Calculated properties

At the rigid-ion Morse (force field) level, Ba2TiSnO6 (P4/mmm) (-3% biaxial strain in the (001) plane) shows a volume of 13.0 Å³/atom.
At the MACE-MPA-0 (machine-learned potential) level, trigonal Mo2Cr2CN3 (No. 164) shows a volume of 9.3 Å³/atom.
At the GGA-PBEsol level, tetragonal Fe6PtNi (No. 123) shows a volume of 11.8 Å³/atom.
In the lab, CuInSe2 (I-42d) at ambient pressure shows a volume of 24.30 Å³/atom (293 K, diffraction). According to PET-MAD-S 1.6 (machine-learned potential), CuAu-type copper indium diselenide (pressurized to 2 GPa) has a volume of 23.8 Å³/atom.
At the GGA-PBE level, Ti2N2O (Cmc21) shows a volume of 16.7 Å³/atom.
At the GGA-PBE level, monoclinic Ag2PbGeS4 (No. 12) shows a volume of 20.3 Å³/atom.
At the MACE-MPA-0 (machine-learned potential) level, tetragonal FeCo2CSn (No. 123) shows a volume of 11.2 Å³/atom.
According to PET-OMat-S+D3(BJ) (machine-learned potential), tetragonal Al5PAs4 (No. 82) (ε_biax = -1.5% in the (001) plane) has a volume of 21.9 Å³/atom.
At the GFN1-xTB (tight binding) level, monoclinic SiGe (No. 9) shows a volume of 23.1 Å³/atom.
Measurements on unstrained GaAs (F-43m) find a volume of 22.59 Å³/atom (diffraction). At the GFN1-xTB (tight binding) level, 2H-gallium arsenide (ε_biax = -1.5% in the (0001) plane) shows a volume of 23.5 Å³/atom.
According to GGA-PBEsol, hexagonal Ba2Ti2Se3Te3 (No. 187) has a volume of 28.7 Å³/atom.
According to r²SCAN, Pb2TeS (Fmmm) has a volume of 29.2 Å³/atom.